Calculated properties

At the r²SCAN+rVV10 level, PN5S3F2 [R3m] shows an atomic volume of 15.5 Å^3/atom.
At the r2SCAN meta-GGA level, Ti2GaAl [P4/mmm] shows an atomic volume of 15.7 Å^3/atom.
According to r²SCAN+rVV10, MgZnTeSe [R3m] has an atomic volume of 27.3 Å^3/atom.
According to r2SCAN meta-GGA, rosiaite-type PbSb2O6 has an atomic volume of 14.8 Å^3/atom. When it is measured, the volume is 14.49 Å³/atom (diffraction).
At the r2SCAN meta-GGA level, cubic V6IrSi [Pm-3, #200] shows an atomic volume of 13.1 Å^3/atom.
At the r2SCAN meta-GGA level, α-Na2MoO4 shows an atomic volume of 13.2 Å^3/atom. Experiment gives it a volume of 13.50 Å³/atom (298 K, diffraction).
At the r²SCAN+U level, monoclinic Ni7Al16SnO32 [Cm, #8] shows an atomic volume of 9.6 Å^3/atom.
According to r²SCAN+rVV10, orthorhombic KNaSe [Pnma, #62] has an atomic volume of 27.4 Å^3/atom. In the lab, KNaSe (Pnma) shows a volume of 28.00 Å³/atom (diffraction).
At the r2SCAN meta-GGA level, SrLa8Ir4 [I4/m] shows an atomic volume of 36.0 Å^3/atom.
At the r²SCAN+U level, monoclinic GaVO2 [C2/m, #12] shows an atomic volume of 11.5 Å^3/atom.
According to r2SCAN meta-GGA, tetragonal Ta4NbGe3 [I4/mcm, #140] has an atomic volume of 16.6 Å^3/atom.
At the r2SCAN meta-GGA level, rhombohedral Mg2Zn7 [R-3m, #166] shows an atomic volume of 15.9 Å^3/atom.